| Formula | Space group | Theory | Mean atomic volume [A^3/atom] | lab value |
|---|---|---|---|---|
| monoclinic FeK3O3 | C2/m | DFT-r2SCAN | 17.7 | volume 18.04 Å³/atom (diffraction) |
| Ba2LaMn3O7 | Pmmm | DFT-r2SCAN | 14.2 | - |